Calculated properties

Formula & Space group & Case & Method & Remark & Result & observed \\
\hline
LaMg34B70 & P6/m & - & DFT (r2SCAN) & - & mass per unit volume 2.80 g/cm³; energy relative to competing phases 38 meV/atom; cohesive energy E$_{c}$ 4.89 eV/atom; N(E$_{F}$) 0.22 per eV per atom & - \\
LaY$_{5}$NiCuGe$_{4}$ & P2/c & (010) surface & RPBE & - & adsorption energy of atomic nitrogen at the GGA-RPBE level -1.12 eV & - \\
Nb$_{2}$S$_{5}$ (niobium sulfide) & P321 & - & hybrid DFT (HSE06) & - & calculated electronic band gap 1.8 eV & - \\
HfGe$_{4}$O$_{10}$ & C2/m & - & DFT (PBEsol) & - & bulk modulus B 161 GPa & - \\
MgIn$_{4}$ON$_{4}$ & Pmn2$_{1}$ & - & hybrid DFT (HSE06) & - & calculated electronic band gap 0.8 eV & - \\
TlGeTa$_{2}$Te$_{2}$ & P6$_{3}$/mmc & - & r²SCAN+rVV10 & - & mass per unit volume 9.85 g/cm³; energy relative to competing phases 201 meV/atom; cohesive energy E$_{c}$ 4.90 eV/atom; N(E$_{F}$) 0.54 per eV per atom & - \\
FeSi-type OsSi & - & - & r²SCANh & - & net magnetic moment μ 0.0 μB per atom & - \\
Lu$_{3}$Al$_{3}$Ti$_{2}$O$_{12}$ (lutetium aluminum titanium oxide) & Ia$\bar{3}$d & - & DFT (r2SCAN) & - & mass per unit volume 6.65 g/cm³; energy relative to competing phases 31 meV/atom; cohesive energy E$_{c}$ 6.84 eV/atom & - \\
VGaGe (vanadium gallium germanide) & Fdd2 & - & DFT (r2SCAN) & - & bulk modulus B 106 GPa & - \\
CuSi$_{2}$O$_{4}$(OH) & P$\bar{1}$ & - & r²SCAN+U+rVV10 & - & average volume per atom 12 Å³ per atom & - \\
Hf$_{4}$SbN$_{4}$Te & P$\bar{3}$m1 & (0001) surface & DFT (r2SCAN) & - & workfunction 5.0 eV & - \\
MnNi$_{2}$ intermetallic & I4$_{1}$/amd & - & DFT (r2SCAN) & the magnetic order is undecided & net magnetic moment μ 1.6 μB per atom & - \\
Ca2HfSiO6 & P21/c & (010) surface & DFT (r2SCAN) & - & E$_{surf}$ 1.5 J/m^2 & - \\
AlNb$_{4}$N$_{5}$ (aluminum niobium nitride) & P6$_{3}$/mmc & (20$\bar{2}$1) surface & DFT (r2SCAN) & - & E$_{surf}$ 2.7 J/m^2 & - \\
MnCo$_{7}$ intermetallic & Fm$\bar{3}$m & (111) surface & RPBE & - & adsorption energy of atomic oxygen at the GGA-RPBE level -0.30 eV & - \\
Tl(OH)F$_{2}$·H$_{2}$O & Cm & (11$\bar{1}$) surface & r²SCAN+rVV10 & - & E$_{surf}$ 0.5 J/m^2 & - \\
HfAs$_{2}$O$_{7}$ & P2$_{1}$/c & - & an optimally tuned hybrid (PBE-based, with a spin-orbit correction) & - & min. direct gap minus E$_{g}$ (optimally tuned hybrid DFT) 0.00 eV & - \\
NbPo$_{2}$ & P6$_{3}$/mmc & - & hybrid DFT (HSE06) & - & calculated minimum vertical gap between the valence and conduction bands 0.80 eV & - \\
LaMoN$_{3}$ (lanthanum molybdenum nitride) & R3c & - & a search for other structures (r²SCAN, from learned potentials' guesses) & - & ΔE from this crystal to the lowest-energy alternative found by structure search 7 meV/atom & - \\
B2SeS & R3m & interstitial H & the study of a defect in HSE06 (with r²SCAN+rVV10's lattice and size correction) & - & donor ionisation energy E$_{C}$ − E$_{D}$ calculated with HSE06 1.58 eV; HSE06 acceptor ionisation energy of the defect, measured from the top of the valence band 1.16 eV; HSE06 trap depth of the deepest defect level, relative to the nearest band edge 1.16 eV; H⁺ interstitial formation energy at the valence band edge with respect to gas-phase H$_{2}$ (HSE06 hybrid functional) 1.43 eV & - \\
Ti7WC8 & P63/mmc & - & DFT (r2SCAN) & - & enthalpy of formation -0.9 eV/atom & - \\
TlIn(BO$_{3}$)$_{2}$ & R32 & - & DFT (r2SCAN) & - & elastic shear modulus 60 GPa; modulus of elasticity in tension 159 GPa & - \\
Ac$_{3}$V$_{2}$N$_{6}$ (actinium vanadium nitride) & I4/mmm & - & DFT (r2SCAN) & - & enthalpy of formation -1.4 eV/atom & - \\
AlTi$_{4}$Ge$_{2}$AsO$_{16}$ & Pmma & - & r²SCAN+rVV10 & - & mass per unit volume 4.92 g/cm³; energy relative to competing phases 32 meV/atom; cohesive energy E$_{c}$ 6.03 eV/atom & - \\
La$_{2}$In$_{3}$Pb$_{5}$ intermetallic & Cmmm & - & DFT (r2SCAN) & - & net magnetic moment μ 0.0 μB per atom & - \\
Th$_{3}$SiC & Cmcm & - & DFT (r2SCAN) & - & net magnetic moment μ 0.0 μB per atom & - \\
AgIn$_{3}$Te$_{2}$Se$_{3}$ & P1 & neutral silver-site vacancy, Ag-rich & r²SCAN+rVV10 & - & defect formation enthalpy ΔH$_{f}$ 1.0 eV & - \\
NiBe16Si16As32 & P2 & - & DFT (r2SCAN) & - & mass per unit volume 4.16 g/cm³; energy relative to competing phases 32 meV/atom; cohesive energy E$_{c}$ 3.84 eV/atom & - \\
MgRuRhIrGeSi & Pnma & - & DFT (r2SCAN) & - & net magnetic moment μ 0.0 μB per atom & - \\
Ba3Ag(PF6)8 & Amm2 & - & HSE06+D3 & - & calculated minimum vertical gap between the valence and conduction bands 2.74 eV; mass per unit volume 3.24 g/cm³; energy relative to competing phases 18 meV/atom & - \\
B2 CoSi & - & - & DFT (r2SCAN) & - & minimum anti-site pair energy 2.49 eV & - \\
A15 V$_{3}$Sb & - & - & DFT (r2SCAN) & - & average volume per atom 15 Å³ per atom & volume = 14.71 Å³/atom (diffraction) \\